Computed values

1. Co6Al (R-3): MS0 density of states within about 0.2 eV of the Fermi level 0.776 states/eV per atom, spin polarisation near the Fermi level -59.16 %, largest spin moment on one atom 1.822 μB
2. plutonium iridium boride (PuIr3B2) (P6/mmm): DFT (r2SCAN) transverse speed of sound in a polycrystal 2.915 km/s, elastic Debye temperature 405.6 K
3. intermetallic MnAgCuAl (F-43m), -1% biaxial strain in the (001) plane: DFT (r2SCAN) density of states within about 0.2 eV of the Fermi level 0.334 states/eV per atom, mean Fermi velocity 8.295 10⁵ m/s, spin polarisation near the Fermi level -21.32 %, largest spin moment on one atom 3.880 μB, energy relative to the unstrained cell 0.135 meV/atom, mean in-plane stress, positive in tension -0.153 GPa
4. Mg2ZnHgTe4 (Pmm2): revM11 calculated band gap 5.9 eV
5. iron boride (Fe4B3) (C2/c), +1.5% shear strain between [001] and [010]: DFT (PBEsol) net moment 0.9 μB/atom
6. strontium iron oxide (SrFe2O6) (P63/mcm), on the lattice of SrRu2O6: r2SCANh net moment 0.7 μB/atom
7. titanium molybdenum hafnium oxide (TiMoHfO9) (P4mm): r2SCAN+rVV10 calculated band gap 0.0 eV
8. Sr3As2 (R-3c): HISS (remark: doubtful) hole mass (harmonic mean over directions) 0.516 m_e
9. potassium yttrium niobium oxide (KYNb2O6) (I-42m): vdW-DF-C09 energy of formation -3.0 eV/atom
10. MgZn6Se5Te2 (R3m), -1.6% biaxial strain in the (0001) plane: DFT (r2SCAN) strain normal to the (0001) plane 0.978 %
11. Co4Pt5Ni (P4/mmm), at 1.5 GPa: DFT-LDA density of states within about 0.2 eV of the Fermi level 1.224 states/eV per atom, spin polarisation near the Fermi level -50.77 %, largest spin moment on one atom 1.837 μB
12. barium lead tantalum sulfide (BaPbTa2S6) (P4/mmm): MACE-MPA-0 (machine-learned potential) lowest optical phonon at the zone centre (negative if imaginary) -78.32 cm⁻¹
13. intermetallic Sc2Mn3Ga (R-3m), at 5 GPa: DFT (PBEsol) volume 14 Å³/atom
14. K (Im-3m): WC volume 73 Å³/atom; vs experimental value: volume = 72.23 Å³/atom (78 K, diffraction)
15. tantalum nickel arsenide (Ta2NiAs) (P21/m), +2% biaxial strain in the (100) plane: DFT (r2SCAN) volume 16 Å³/atom
16. tungsten rhenium telluride (WReTe4) (Pmmn): rev-vdW-DF2 energy of formation 0.1 eV/atom
17. Ga6AsSb5 (Pmm2): DFT-LDA volume 27 Å³/atom
18. intermetallic Ir6ZnAl5 (Cmmm): DFT (r2SCAN) volume 13 Å³/atom
19. CaFe5 (P6/mmm): BEEF-vdW energy of formation 0.2 eV/atom
20. vanadium gallium oxide (V2GaO6) (C2/m): DFT (r2SCAN) net moment 0.1 μB/atom
21. Ti5S4Se6 (C2/m), C2/m order with 23% unlike pairs: TM calculated band gap 0.0 eV
22. CTe2 (P42/mnm), at 4 GPa: rev-vdW-DF2 volume 27 Å³/atom
23. intermetallic Mn3Pt7 (C2/m), -3% uniaxial strain along [010]: DFT (PBEsol) volume 14 Å³/atom
24. gold copper bismuth oxide (Au2CuBiO4) (P1): DFT (PBEsol) volume 16 Å³/atom